DFT results

monoclinic Co3Pt4Ni2 in #12 by DFT (PBEsol) => theoretical VBM–CBM gap 0.00 eV
tetragonal SrZn2Ge2 (100) surface in #129, 4.3-Å-thick slab by r2SCAN+SOC => theoretical VBM–CBM gap 0.00 eV; vs experimental value: bulk SrZn2Ge2 (I4/mmm): band gap 0 eV (metallic, no gap)
La4CoBi2 in I4/mmm, (100) surface, 5.0 Å film by hybrid DFT (HSE06) => theoretical VBM–CBM gap 0.00 eV
monoclinic Pd7Cu5 (100) surface in #12, 7.2-Å-thick slab by r2SCAN+SOC => theoretical VBM–CBM gap 0.00 eV
monoclinic Sr2LuNbO6 in #14 by hybrid DFT (HSE06) => theoretical VBM–CBM gap 4.94 eV
CdHg4STe4 in Imm2, (010) surface, 11.3 Å film by DFT (r2SCAN) => theoretical VBM–CBM gap 0.82 eV
monoclinic Na2LaSbTe4 in #10 by TASK => theoretical VBM–CBM gap 1.65 eV
MoRu2Ni, (100) film, about 8 Å thick ({11-20} on the underlying hexagonal axes), with Cu for the outermost Ni by DFT (PBEsol) => theoretical VBM–CBM gap 0.00 eV
trigonal InGa2AlP4 (11-20) surface in #156, 7.8-Å-thick slab by hybrid DFT (HSE06) => theoretical VBM–CBM gap 2.47 eV
Na2TiO3, (001)-oriented slab, approximately 8 Å thick, with Ag on the outermost Na sites by HSEsol => theoretical VBM–CBM gap 3.85 eV
CaMgSc2Zn4 in R-3m, (10-10) surface, 6.8 Å film by hybrid DFT (HSE06) => theoretical VBM–CBM gap 0.00 eV
monoclinic TaSn2PtSe8 in #6 by r2SCAN+D3(BJ) => theoretical VBM–CBM gap 0.00 eV
Fe2Zr3Si4 in C2/m, (010) surface, 5.8 Å film by HISS => theoretical VBM–CBM gap 0.00 eV
tetragonal Mg2Y3Sc (101) surface in #123, 13.9-Å-thick slab by DFT (r2SCAN) => theoretical VBM–CBM gap 0.00 eV
TaSi in P213 by hybrid DFT (HSE06) => theoretical VBM–CBM gap 0.00 eV
LaRh4Sn6 in I-42m, (001) surface, 9.6 Å film by BLYP => theoretical VBM–CBM gap 0.00 eV
tetragonal Al8Si (101) surface in #139, 14.4-Å-thick slab by hybrid DFT (HSE06) => theoretical VBM–CBM gap 0.00 eV
Ta2W, (001)-oriented slab, approximately 10 Å thick, with V on the outermost Ta sites by DFT-LDA => theoretical VBM–CBM gap 0.00 eV
orthorhombic Zr2SeS in #74 by hybrid DFT (HSE06) => theoretical VBM–CBM gap 0.00 eV
tetragonal YScCu (100) surface in #129, 11.1-Å-thick slab by hybrid DFT (HSE06) => theoretical VBM–CBM gap 0.00 eV
tetragonal ZrTaRu in #107 by DFT (r2SCAN) => theoretical VBM–CBM gap 0.00 eV
orthorhombic HfMoGe (001) surface in #62, 12.4-Å-thick slab by HISS+SOC => theoretical VBM–CBM gap 0.00 eV
rhombohedral Ge4S2SeTe (11-20) surface in #160, 9.8-Å-thick slab by HSEsol => theoretical VBM–CBM gap 1.22 eV
hexagonal Zr3Ir2RhAl3 (10-10) surface in #189, 18.3-Å-thick slab by hybrid DFT (HSE06) => theoretical VBM–CBM gap 0.00 eV
orthorhombic BaZnOS (100) surface in #29, 12.5-Å-thick slab by sX-LDA => theoretical VBM–CBM gap 2.72 eV; vs experimental value: bulk BaZnOS (Cmcm): band gap 3.9 eV (powder, diffuse reflectance)
trigonal Cs2AgCoI6 in #164 by hybrid DFT (HSE06) => theoretical VBM–CBM gap 1.66 eV
hexagonal ScVB4 (11-20) surface in #191, 6.0-Å-thick slab by hybrid DFT (HSE06) => theoretical VBM–CBM gap 0.00 eV
Y2ScRh3, (010)-oriented slab, approximately 14 Å thick, {110} in cubic notation, with iridium replacing the outermost rhodium by BEEF-vdW => theoretical VBM–CBM gap 0.00 eV
tetragonal MgIn4Ga4 in #139 by DFT (r2SCAN) => theoretical VBM–CBM gap 0.00 eV
orthorhombic MgZn2Se2Te (100) surface in #44, 4.1-Å-thick slab by HISS => theoretical VBM–CBM gap 3.93 eV
Nb6WPd in I4/mmm, (100) surface, 11.4 Å film by HSE12 => theoretical VBM–CBM gap 0.00 eV
monoclinic Ti8AlSb2 (100) surface in #12, 13.3-Å-thick slab by DFT (PBEsol) => theoretical VBM–CBM gap 0.00 eV